DFT results

Ag2As2S3TeSe2 (space group Cm) | GGA-PBEsol | formation energy: 0.03 eV/atom
rock-salt strontium telluride, (110) slab, d_slab = 9.5 Å | HSE06+D3(BJ) | theoretical smallest direct gap: 2.514 eV; vs experiment: bulk SrTe (Fm-3m): smallest direct gap 3.6 eV (optical spectroscopy)
ZnInGaTe4 (space group C2) | HSEsol (remark: doubtful: it includes the strain energy of another functional's geometry) | energy of mixing from ZnIn2Te4 and ZnGa2Te4 in the I-4 structure: 4.696 meV/atom
3R-niobium disulphide (space group R3m), atomically thin sheet, 3-layer slab | RPBE | density of states within about 0.2 eV of the Fermi level: 0.858 states/eV per atom